Calculated properties

orthorhombic Cd<sub>2</sub>SnO<sub>4</sub> by DFT (r2SCAN) => unit cell dimension a 5.588 Å, b 9.934 Å, lattice parameter c 3.200 Å; vs expt.: a = 5.546, b = 9.888, c = 3.193 Å (diffraction, on the paper's own axes)
Mo, substitutional zirconium, 1 in 32 by DFT (r2SCAN) => unit cell dimension a 3.162 Å, average distance from the dopant site to its 8 nearest neighbors 2.794 Å, relative variation of the volume per atom 1.037 %
VMo (Pmmn) by DFT (r2SCAN) => unit cell dimension a 3.076 Å, b 4.367 Å, lattice parameter c 8.570 Å
CsRbAuP (P2<sub>1</sub>/m) by DFT (r2SCAN) => unit cell dimension a 6.383 Å, b 6.574 Å, lattice parameter c 6.736 Å
CaF2-type PtAl<sub>2</sub>, zinc at the platinum position, 12.5% Zn by DFT (r2SCAN) => unit cell dimension a 5.906 Å, average distance from the dopant site to its 8 nearest neighbors 2.591 Å, relative variation of the volume per atom 0.083 %
γ-Ge<sub>3</sub>N<sub>4</sub> (Fd-3m) by DFT (r2SCAN) => unit cell dimension a 8.224 Å, volumetric mass density 6.542 g/cm^3, nearest-neighbor distance averaged over all atoms 1.923 Å, mean bond length at the Ge site for 4-fold coordination 1.960 Å; vs expt.: a = 8.213 Å (γ, spinel), density = 6.57 g/cm³ (γ, spinel)
AgGa7 (Fm-3m) by DFT (r2SCAN) => unit cell dimension a 8.254 Å
KLiCrO4 (I-4) by hybrid DFT (HSE06) => unit cell dimension a 5.553 Å, lattice parameter c 8.009 Å, volumetric mass density 2.179 g/cm^3, nearest-neighbor distance averaged over all atoms 1.837 Å, shortest interatomic contact 1.625 Å
Y<sub>3</sub>GaS<sub>6</sub> (Cmc2<sub>1</sub>), tin at the gallium position, 1 in 4 by DFT (r2SCAN) => unit cell dimension a 10.69 Å, b 13.32 Å, lattice parameter c 6.520 Å, average distance from the dopant site to its 4 nearest neighbors 2.533 Å, relative variation of the volume per atom 1.200 %
Ba3La4O9 (R3), Y substituting for La (site 4 of 4), 1 in 8 by hybrid DFT (HSE06) => unit cell dimension a 6.308 Å, lattice parameter c 26.84 Å, average distance from the dopant site to its 6 nearest neighbors 2.283 Å, relative variation of the volume per atom -1.916 %
Ca5VO6 (C2/m) by DFT (r2SCAN) (remark: not the ground state) => unit cell dimension a 5.764 Å, b 9.983 Å, lattice parameter c 5.755 Å
TaWMo2Co12 (P-6m2), Nb substituting for Mo, 1 in 6 by DFT (r2SCAN) => unit cell dimension a 5.081 Å, lattice parameter c 8.183 Å, average distance from the dopant site to its 12 nearest neighbors 2.566 Å, relative variation of the volume per atom 0.294 %
BaRh<sub>2</sub>B<sub>2</sub> (I4/mmm) by DFT (r2SCAN) => unit cell dimension a 3.911 Å, lattice parameter c 11.43 Å, volumetric mass density 6.926 g/cm^3, nearest-neighbor distance averaged over all atoms 2.373 Å, shortest interatomic contact 2.100 Å; vs expt.: a = 3.915 Å
Zr<sub>3</sub>V<sub>2</sub>C<sub>5</sub> (R-3m) by DFT (r2SCAN) => unit cell dimension a 3.195 Å, lattice parameter c 38.55 Å
Pb<sub>4</sub>S<sub>3</sub>Te (Pm) by r²SCAN+rVV10 => unit cell dimension a 6.206 Å, b 4.286 Å, lattice parameter c 8.632 Å
CsMgH<sub>3</sub> (R-3m), oxygen at the hydrogen position (site 1 of 2), 3.7% O by DFT (r2SCAN) => unit cell dimension a 6.238 Å, lattice parameter c 22.19 Å, average distance from the dopant site to its 2 nearest neighbors 1.961 Å, relative variation of the volume per atom 0.215 %
Ba<sub>5</sub>P<sub>4</sub> (Cmce), germanium at the phosphorus position (next to 1 P), 1 in 16 by DFT (r2SCAN) => unit cell dimension a 16.74 Å, b 8.399 Å, lattice parameter c 8.488 Å, ⟨d<sub>NN</sub>⟩ at the dopant site 2.378 Å, relative variation of the volume per atom 0.806 %
Y<sub>2</sub>CuSe (R-3m), hafnium at the yttrium position, 1 in 14 by DFT (r2SCAN) => unit cell dimension a 3.895 Å, lattice parameter c 21.29 Å, average distance from the dopant site to its 6 nearest neighbors 2.628 Å, relative variation of the volume per atom -2.050 %
Ca<sub>3</sub>Mg<sub>4</sub> (P6<sub>3</sub>/m) by DFT (r2SCAN) => unit cell dimension a 9.517 Å, lattice parameter c 5.453 Å
La2Zr2GeO9 (C2/m), P substituting for O (site 3 of 7), 1 in 18 by hybrid DFT (HSE06) => unit cell dimension a 17.62 Å, b 6.125 Å, lattice parameter c 8.399 Å, ⟨d<sub>NN</sub>⟩ at the dopant site 2.212 Å, relative variation of the volume per atom 5.907 %
Sc<sub>3</sub>Sb<sub>2</sub>S (P-3m1) by DFT (r2SCAN) => unit cell dimension a 3.982 Å, lattice parameter c 9.909 Å
FrPbF<sub>3</sub> (R3c), indium at the lead position, 1 in 6 by hybrid DFT (HSE06) => unit cell dimension a 6.860 Å, lattice parameter c 16.72 Å, average distance from the dopant site to its 6 nearest neighbors 2.307 Å, relative variation of the volume per atom -2.021 %
Sc<sub>4</sub>AuGa<sub>3</sub> (P4/mmm) by DFT (r2SCAN) => unit cell dimension a 3.370 Å, lattice parameter c 13.30 Å
NbCl<sub>3</sub>I (C2/m), tellurium at the chlorine position (2-fold site), 1 in 18 by rVV10 => unit cell dimension a 12.61 Å, b 7.339 Å, lattice parameter c 8.100 Å, average distance from the dopant site to its 2 nearest neighbors 2.704 Å, relative variation of the volume per atom 1.504 %
Pt<sub>8</sub>Ga (I4/mmm), silver at the platinum position (next to 2 Ga and 10 Pt), 1 in 24 by DFT (r2SCAN) => unit cell dimension a 8.329 Å, lattice parameter c 3.937 Å, average distance from the dopant site to its 12 nearest neighbors 2.780 Å, relative variation of the volume per atom 0.343 %
Hf<sub>3</sub>Pt<sub>4</sub>Si<sub>4</sub> (C2/m), antimony at the silicon position (next to 3 Hf and 6 Pt), 1 in 12 by DFT (r2SCAN) => unit cell dimension a 7.898 Å, b 13.14 Å, lattice parameter c 4.037 Å, average distance from the dopant site to its 9 nearest neighbors 2.786 Å, relative variation of the volume per atom 2.360 %
AlBrI<sub>2</sub> (Cm) by r²SCAN+D3(BJ) => unit cell dimension a 13.80 Å, b 4.068 Å, lattice parameter c 6.009 Å
B8 AlP by DFT (r2SCAN) => unit cell dimension a 3.594 Å, lattice parameter c 5.719 Å
CrPO<sub>5</sub>, sulfur at the phosphorus position in a sheet, 1 in 4 by DFT (r2SCAN) => unit cell dimension a 5.841 Å, thickness d from the bottommost to the topmost atom 5.795 Å, average distance from the dopant site to its 4 nearest neighbors 1.474 Å, relative variation of the area per atom 1.755 %
Na<sub>2</sub>PdO<sub>3</sub> (C2/m), lithium at the sodium position (site 2 of 3), 1 in 12 by DFT (r2SCAN) => unit cell dimension a 5.339 Å, b 9.244 Å, lattice parameter c 5.568 Å, average distance from the dopant site to its 6 nearest neighbors 2.138 Å, relative variation of the volume per atom -1.633 %
Sr<sub>3</sub>Pd<sub>8</sub>Au (C2/m) by DFT (r2SCAN) => unit cell dimension a 9.510 Å, b 5.491 Å, lattice parameter c 9.560 Å
wurtzite-stannite Cu<sub>2</sub>CdSiS<sub>4</sub>, cobalt at the silicon position, 1 in 4 by DFT (r2SCAN) => unit cell dimension a 7.596 Å, b 6.460 Å, lattice parameter c 6.255 Å, average distance from the dopant site to its 4 nearest neighbors 2.212 Å, relative variation of the volume per atom 0.386 %